Calculated properties

| Crystal | Symmetry | Case | Functional | Theoretical lowest direct band-gap energy E_dir [eV] | observed |
|---|---|---|---|---|---|
| LaCuOTe (lanthanum copper oxytelluride) | #129 | at the lattice parameters of AcCuOTe | HISS | 2.780 | unstrained LaCuOTe (P4/nmm): band gap = 2.31 eV (293 K, optical absorption edge) |